Task: estimate the PBEsol result for CaAu2O4 in I4_1/a.
Answer: V/N 13 Å3/atom
As measured, it has a volume of 12.86 Å³/atom (diffraction).